crystal, space group, case, method, remark, result, lab value
ZrHf₃O₈, #121, -3% uniaxial strain along [001], PW91, -, me* 0.75 m_0, -
MgCdAlGa3O8, R3m, -, LDA, -, theoretical VBM–CBM gap 2.47 eV, -
Ga2AlP3, P3m1, -, PBE, -, theoretical lowest direct band-gap energy E_dir 1.707 eV, -
RuCaO₂S, #123, -, PBE, doubtful, spin polarization around the Fermi energy 17.61 %; highest spin moment of any atom 0.410 μ_B, -
GdYBi2, R-3m, -, PBEsol+U, -, average Fermi velocity 6.770 10⁵ m/s; highest spin moment of any atom 7.094 μ_B, -
rock-salt columbium carbide, -, -, MACE-MPA-0 (machine-learned potential), without LO-TO splitting, ω_max(Γ) 429 1/cm, "zone-centre TO phonon = 567 cm⁻¹ (zone-centre optical mode, TO and LO not distinguished)"
Co₃MnLi₄O₈, #166, -, PET-OMat-S (machine-learned potential), -, cell volume per atom 8.4 Å³/atom, -
In₆ZnGeN₈, #156, +3.38% shear strain between [1-100] and [0001], GFN1-xTB (tight binding), -, energy difference ΔE with respect to the unstrained lattice 1.324 meV atom⁻¹; σ_shear 0.766 GPa, -
Pt₂Ti₂GeSi, #160, -1% biaxial strain in the (11-20) plane, PBE0, -, theoretical lowest direct band-gap energy E_dir 2.683 eV, -
Ni₂PtCo, #47, -, MACE-MPA-0 (machine-learned potential), without LO-TO splitting, ω_max(Γ) 233 1/cm, -
GaInN₂, #123, -, PBEsol+D3(BJ), -, cell volume per atom 10.9 Å³/atom, -
double perovskite CaBa₂TeO₆, -, at 6 GPa, PBE0@PBE, -, theoretical lowest direct band-gap energy E_dir 6.274 eV, -
Co₃LiO₆, #12, "+2% biaxial strain in the (001) plane, other dimensions held", PBEsol, -, highest spin moment of any atom 0.548 μ_B; energy difference ΔE with respect to the unstrained lattice 9.459 meV atom⁻¹; ⟨σ∥⟩ (tension positive) 7.934 GPa, -
PtRuNa₄Sb₄, #12, +0.75% uniaxial strain along [010], r2SCAN, -, D(E) averaged from about 0.2 eV below to about 0.2 eV above EF 0.341 states/eV per atom, -
CaAl2Si2-type BaMg2As2, P-3m1, -, PBE, -, cell volume per atom 27.5 Å³/atom, -
Li₃Na₂F₅, #139, -, r2SCAN, -, me* 0.80 m_0, -
NiAg3In8, C2, "+1% uniaxial strain along [001], other dimensions held", PBE, -, theoretical VBM–CBM gap 0.00 eV, -
SnSi₂CGe₂, #156, -, LDA, doubtful: it includes the strain energy of another functional's geometry, formation energy per atom 0.28 eV/atom, -
CaZnNI, R3m, -, HSE06@PBE, -, theoretical lowest direct band-gap energy E_dir 0.920 eV, -
rock-salt indium mononitride, #225, -0.75% biaxial strain in the (001) plane, PBEsol, -, energy difference ΔE with respect to the unstrained lattice 1.476 meV atom⁻¹; ⟨σ∥⟩ (tension positive) -2.372 GPa, -
ReMoS₄, -, freestanding sheet, r2SCAN, -, D(E) averaged from about 0.2 eV below to about 0.2 eV above EF 0.560 states/eV per atom, -
B1 strontium monoxide, -, at 8 GPa, PBE, -, cell volume per atom 16.2 Å³/atom, SrO (Fm-3m) at ambient pressure: volume = 14.99 Å³/atom (diffraction)
phenacite-type trigermanium tetranitride, -, -, PBEsol, -, cell volume per atom 12.4 Å³/atom, -
aluminum(III) oxide, #148, -4.5% biaxial strain in the (0001) plane, PBE, -, relative change in the (0001) interplanar spacing 1.977 %, -